Computed values

Compound	Symmetry	Case	Method	Calculated electronic band gap [eV]	measured
hexagonal CuAgLa$_2$Si$_2$	P-6m2, hexagonal	-	WC	0.00	-
InGa3N4	P-4m2	+2.25% uniaxial strain along [100]	HSE	1.95	In0.25Ga0.75N (alloy, wurtzite, P63mc): band gap 2.71 eV (film, spectroscopic ellipsometry)